[DFT (PBE)] tungsten gallium sulfide (W4GaS8) [F-43m]: volume = 18.2 Å³ per atom
[HSE06@PBE] Ge7Si [C2/m], +1% biaxial strain in the (001) plane, other dimensions held: computed smallest direct gap = 0.704 eV
[DFT (PBEsol)] CoNiSi [F-43m], on the lattice of PtNiSi (remark: doubtful): magnetic moment = 0.66 μB per atom
[hybrid DFT (HSE06)] RuSbAs [Pmn21]: computed band gap = 0.67 eV
[DFT (PBE)] ZrBrCl [P4/nmm]: volume = 23.2 Å³ per atom
[DFT (PBE)] lanthanum antimonide (La5Sb3) [P6_3/mcm], on the lattice of La5Pb3: lowest optical phonon at the zone centre (negative if imaginary) = 44.95 cm⁻¹
[DFT (PBEsol)] cubic perovskite cesium lead fluoride: density = 5.928 g/cm³, mean distance to the nearest neighbour = 2.604 Å, lattice constant a = 4.809 Å, mean distance from the F site to its 2 nearest neighbours = 2.405 Å; vs measured: density 6 g/cm³, a = 4.775 Å (diffraction)
[DFT (PBE)] vanadium rhenium sulfide (VReS4), sheet, on the lattice of MoReS4: computed band gap = 0.90 eV
[HSE03] PbSnHfTiO6 [F-43m] (remark: doubtful: the step to a band edge, which was taken from another method's bands, may not hold here): computed smallest direct gap = 3.217 eV
[DFT (PBE)] yttrium chromite (YCrO3) [R3c]: density = 5.534 g/cm³, mean distance to the nearest neighbour = 2.032 Å, lattice constant a = 5.430 Å, lattice constant c = 13.32 Å, mean distance from the Cr site to its 6 nearest neighbours = 1.992 Å; vs measured: YCrO3 (Pnma): density 5780 kg/m³, or 5.78 g/cm³
[DFT (PBEsol)] iron aluminum silicide (Fe3AlSi) [Pm-3m]: density = 5.263 g/cm³, mean distance to the nearest neighbour = 2.234 Å, lattice constant a = 4.126 Å, mean distance from the Si site to its 6 nearest neighbours = 2.063 Å
[DFT (PBEsol)] SrAg2Si2 [I4/mmm], +2% biaxial strain in the (001) plane: lattice constant a = 4.427 Å, lattice constant c = 10.19 Å, density = 5.979 g/cm³, mean distance to the nearest neighbour = 2.647 Å, shortest distance from Ag to its first shell of neighbours = 2.608 Å, longest distance from Ag to its first shell of neighbours = 2.608 Å; vs measured: unstrained SrAg2Si2 (I4/mmm): a = 4.38, c = 10.48 Å; unstrained SrAg2Si2 (ThCr2Si2 type, I4/mmm): density 5.94 g/cm³ (X-ray density, X-ray diffraction)
[DFT (PBEsol)] lead titanium tin oxide (Pb2TiSnO6) [Pmm2], +3.38% shear strain between [100] and [001]: mean distance to the nearest neighbour = 2.023 Å, shortest distance from Pb to its first shell of neighbours = 2.437 Å, longest distance from Pb to its first shell of neighbours = 3.016 Å
[DFT (PBEsol)] chalcopyrite AgGaS2 [I-42d]: shear modulus (Hill average) = 21.90 GPa, Young's modulus (Hill average) = 59.69 GPa, elastic constant C11 = 94.18 GPa, elastic constant C12 = 65.12 GPa, elastic constant C13 = 62.64 GPa; vs measured: shear modulus 19 GPa, Young's modulus 52 GPa, C11 87.9 GPa (tetragonal, single crystal, 298 K), C12 58.4 GPa (chalcopyrite, Brillouin scattering), C13 59.2 GPa (tetragonal, single crystal, 298 K)
[PBE+D3(BJ)] nitratine (sodium nitrate), +1.5% biaxial strain in the (0001) plane: energy relative to the unstrained cell = 1.058 meV/atom, mean in-plane stress, positive in tension = 0.893 GPa
[PET-OMat-S (machine-learned potential)] Ba2FeTaO6 [P4/mmm], +4.5% shear strain between [001] and [110]: energy relative to the unstrained cell = 8.551 meV/atom, shear stress = 4.372 GPa
[rev-vdW-DF2] cupric oxide (CuO) [P4/nmm] (remark: doubtful): energy relative to the I4/mmm structure = 51.71 meV/atom
[DFT (PBEsol)] CoZnAsBr [R3m], +2.4% biaxial strain in the (0001) plane: volume = 20.2 Å³ per atom
[PET-OMAD-S (machine-learned potential)] barium niobium silver antimonide (BaNbAg2Sb4) [P4mm] (remark: without LO-TO splitting): highest zone-center phonon = 174 cm⁻¹
[r2SCAN+rVV10] mercury zinc sulfide (Hg4ZnS5) [R3m]: volume = 24.4 Å³ per atom
[WC] WMo intermetallic [R-3m] (remark: doubtful: it includes the strain energy of another functional's geometry): energy relative to the Cmm2 structure = 406.8 meV/atom
[DFT (PBE)] Sr2AuMnGe2 [Pnma]: largest spin moment on one atom = 3.470 μB
[DFT (PBE)] Sc2InAlN4 [P2/m], -2% biaxial strain in the (010) plane: lattice constant a = 5.295 Å, lattice constant b = 3.224 Å, lattice constant c = 5.409 Å, density = 5.491 g/cm³, mean distance to the nearest neighbour = 2.151 Å, shortest distance from N to its first shell of neighbours = 2.088 Å
[PET-OMAD-S+D3(BJ) (machine-learned potential)] RbMg2AsSe [I-4m2]: lowest optical phonon at the zone centre (negative if imaginary) = 23.28 cm⁻¹
[rev-vdW-DF2] germanium diselenide (GeSe2), sheet (remark: doubtful: it includes the strain energy of another functional's geometry): formation energy = -0.03 eV per atom
[DFT (PBEsol)] CoNi3Cu8 intermetallic [Pm-3m]: formation energy = 0.56 eV per atom
[PBE+D3(BJ)] Ga8Te2Se5S [Pm]: electron effective mass = 0.12 electron masses
[DFT (PBE)] CoRh intermetallic [C2/m]: density of states within about 0.2 eV of the Fermi level = 1.622 states/eV per atom, mean Fermi velocity = 2.596 10⁵ m/s, spin polarisation near the Fermi level = -8.29 %, largest spin moment on one atom = 1.739 μB, Drude plasma energy (mean over directions) = 5.652 eV, resistivity times mean free path, ρλ (mean over directions) = 5.388 10⁻¹⁶ Ω m²
[LAK] vanadium iron cobalt germanide (VFeCoGe) [F-43m], -2.25% uniaxial strain along [111], other dimensions held: magnetic moment = 0.50 μB per atom; vs measured: unstrained VFeCoGe (alloy, Im-3m): saturation moment per atom 0.4481 μB (100 K, magnetization isotherm to 3 T)
[DFT (PBEsol)] lutetium tantalate (LuTaO4) [P2/c] (remark: doubtful: it includes the strain energy of another functional's geometry): energy relative to the Pc structure = -26.14 meV/atom
[DFT (PBE)] Al5P3Sb2 [R3m]: density = 3.220 g/cm³, mean distance to the nearest neighbour = 2.457 Å, lattice constant a = 4.089 Å, lattice constant c = 50.36 Å, mean distance from the Sb site to its 4 nearest neighbours = 2.612 Å
[DFT (PBE)] LiMg2Ag [Fm-3m], +1.5% uniaxial strain along [111], other dimensions held: density of states within about 0.2 eV of the Fermi level = 0.347 states/eV per atom, mean Fermi velocity = 10.26 10⁵ m/s, energy relative to the unstrained cell = 1.096 meV/atom, uniaxial stress, positive in tension = 1.390 GPa